First-principles data

OFR2 predicts that LaPtGe2Al [I4mm] (on the lattice of LaPtGe2Si) has a calculated band gap of 0.00 eV.

WC predicts that Hf$_3$Zn$_2$CdGa$_6$ [C2/m] has a density of states within about 0.4 eV of the Fermi level of 0.297 states/eV per atom.

PET-OMat-S (machine-learned potential) predicts that Al$_2$S$_3$ (dialuminum trisulfide) [C2/m] has a volume of 18.3 Å³/atom.

HSE06+D3 gives HfZrS$_3$Se [Pm] (uniaxial strain ε = -2% along [001]) a lowest optical phonon at the zone centre (negative if imaginary) of 65.39 cm⁻¹.

r²SCAN+D4 predicts that SrSiO3 [Pm-3m] (at 15 GPa) has a volume of 9.2 Å³/atom. When SrSiO3 (C2/c) at ambient pressure is measured, the volume is 14.92 Å³/atom (293 K, diffraction).

SCAN predicts that Cu2ZnGeSeS2Te [Cm] (remark: doubtful: it includes the strain energy of another functional's geometry) has an energy of mixing from Cu2ZnGeS3Te and Cu2ZnGeSe3Te in the Cm structure of 9.100 meV/atom.

PET-OMat-S (machine-learned potential) gives Y$_2$RuNiZn [Imm2] a lowest optical phonon at the zone centre (negative if imaginary) of 92.49 cm⁻¹.

PET-OMAD-S (machine-learned potential) predicts that Al$_6$AsN$_5$ [P31m] has a bulk modulus of 164 GPa.

DFT-LDA gives TiNbSiC [P$\bar{6}$m2] a formation energy of -0.75 eV/atom.

GGA-PBEsol gives Mn$_5$Si [Cmmm] (at p = 6 GPa) a volume of 10.4 Å³/atom.

HSE predicts that Ag3Cu [P63/mmc] (on the lattice of Pt3Cu) has a calculated band gap of 0.00 eV.

GGA-PBEsol gives NbIn2 [P4/mmm] an elastic constant C13 of 55.16 GPa, an elastic constant C33 of 232.2 GPa, an elastic constant C44 of 37.26 GPa, a Drude plasma energy (mean over directions) of 4.206 eV, a Drude plasma energy (in the basal plane) of 4.887 eV and a Drude plasma energy (along c) of 2.305 eV.

MACE-MPA-0 (machine-learned potential) predicts that Al$_4$NPBi$_2$ [Pm] (remark: doubtful: it relaxed to a cell whose proportions differ from the given one's by over 8%) has a shear modulus (Hill average) of 13.53 GPa, a Young's modulus (Hill average) of 37.65 GPa, a Poisson's ratio (Hill average) of 0.392, a longitudinal speed of sound in a polycrystal of 3.798 km/s, a transverse speed of sound in a polycrystal of 1.601 km/s and an elastic Debye temperature of 191.0 K.

RS-DDH gives ordered Mg$_{0.5}$Zn$_{0.5}$S [Pmn2$_1$] a calculated band gap of 4.34 eV.

SevenNet-l3i5 (machine-learned potential) predicts that Ba$_2$SbZnN [P4/mmm] has a bulk modulus of 36 GPa.

GGA-PBEsol predicts that Bi (elemental bismuth) [I4/mmm] has a density of 11.49 g/cm³, a mean distance to the nearest neighbour of 3.403 Å, a lattice constant a of 3.403 Å, a lattice constant c of 5.215 Å and a mean distance from the Bi site to its 12 nearest neighbours of 3.500 Å. In experiments on Bi (native bismuth, R-3m), the density is 9.8 g/cm³.

HSE predicts that Ca$_2$PF [Pmmn] (+1% (001) biaxial strain) has a lattice constant a of 3.927 Å, a lattice constant b of 4.321 Å, a lattice constant c of 10.19 Å, a density of 2.500 g/cm³, a mean distance to the nearest neighbour of 2.618 Å and a shortest distance from F to its first shell of neighbours of 2.325 Å.

HSE predicts that ordered Mg$_{0.5}$Hg$_{0.5}$O [R$\bar{3}$m] has a calculated band gap of 3.25 eV.

GGA-PBEsol gives NaLaVO$_4$ [P4/nmm] (uniaxial strain ε = -2.25% along [001]) (remark: not the ground state) a volume of 12.5 Å³/atom.

MACE-MPA-0 (machine-learned potential) predicts that BaLa2Ru [R3m] (remark: without LO-TO splitting) has a highest zone-center phonon of 124 cm-1.

r²SCAN+D3(BJ)-ATM gives K$_2$CdZrO$_4$ [I$\bar{4}$] (at the lattice parameters of K$_2$CdTiO$_4$) a static dielectric constant of 7.9.

r²SCAN+rVV10 predicts that HfTa$_3$CN$_3$ [Pm$\bar{3}$m] (at the lattice parameters of HfZr$_3$CN$_3$) has a density of states within about 0.2 eV of the Fermi level of 0.446 states/eV per atom.

r²SCAN predicts that LiAu$_2$Si [Fm$\bar{3}$m] has a density of 11.79 g/cm³, a mean distance to the nearest neighbour of 2.697 Å, a lattice constant a of 6.229 Å and a mean distance from the Au site to its 8 nearest neighbours of 2.697 Å.

HSE gives LaPdNiZn [R3m] a volume of 19.5 Å³/atom.

r²SCAN gives IrCoCuAl [F$\bar{4}$3m] a lowest optical phonon at the zone centre (negative if imaginary) of 165.2 cm⁻¹.

GGA-PBEsol gives YSc3In2N6 [P3m1] (remark: without LO-TO splitting) a highest zone-center phonon of 614 cm-1.

PET-MAD-S 1.6 (machine-learned potential) gives SrN$_2$ (strontium pernitride) [C2/c] (remark: without LO-TO splitting) a highest zone-center phonon of 1562 cm-1.

GGA-PBEsol predicts that Nb2TaMo3 [P4mm] has an elastic constant C33 of 381.4 GPa, an elastic constant C44 of 75.91 GPa, a Drude plasma energy (mean over directions) of 7.192 eV, a Drude plasma energy (in the basal plane) of 7.629 eV, a Drude plasma energy (along c) of 6.227 eV and a resistivity times mean free path, ρλ (mean over directions) of 7.695 10⁻¹⁶ Ω m².

GGA-PBEsol predicts that BaSr$_2$TiSn$_2$O$_9$ [P3m1] has a bulk modulus of 164 GPa.

r²SCAN+D3(BJ)-ATM gives HgMg$_3$Se$_3$Te [P3m1] (+1.2% (11$\bar{2}$0) biaxial strain) an energy relative to the unstrained cell of 1.688 meV/atom and a mean in-plane stress, positive in tension of 0.808 GPa.

DFT-LDA gives Na$_2$PdC$_2$ [P$\bar{3}$m1] a volume of 17.0 Å³/atom.

r²SCAN+D3(BJ)-ATM gives BaSrLa$_4$Mg$_2$O$_{10}$ [I422] a formation energy of -3.34 eV/atom.